{"formula": "Sn₂BiSbSe₂S₃", "sg": "Cm, No. 8", "xc": "r2SCAN meta-GGA", "volume [Å³/atom]": 27.8}
{"formula": "ZnSe", "sg": "I4/m, No. 87", "xc": "DFT (PBEsol)", "volume [Å³/atom]": 26.8, "experiment": "ZnSe (F-43m): volume = 22.76 Å³/atom (diffraction)"}
{"formula": "CO₂", "sg": "Pbcn, No. 60", "case": "at 6 gigapascals", "xc": "HSE06+D3(BJ)", "volume [Å³/atom]": 11.1, "experiment": "CO2 (Pa-3) at ambient pressure: volume = 14.82 Å³/atom (150 K, diffraction)"}
{"formula": "Hf₄Mo", "sg": "C2/m, No. 12", "xc": "PET-OMAD-S (machine-learned potential)", "volume [Å³/atom]": 20.1}
{"formula": "Mg₂CuGaSe₄", "sg": "Aem2, No. 39", "xc": "HSE06 hybrid DFT", "volume [Å³/atom]": 24.4}
{"formula": "Pb₂MnWO₆", "sg": "Fm-3m, No. 225", "xc": "CHGNet 0.3.0 (machine-learned potential)", "volume [Å³/atom]": 13.8}
{"formula": "CoPd2Ni2", "sg": "I4mm", "xc": "EAM (force field)", "volume [Å³/atom]": 12.7}
{"formula": "N", "sg": "C222₁, No. 20", "case": "at 1.5 gigapascals", "xc": "rev-vdW-DF2", "volume [Å³/atom]": 16.7}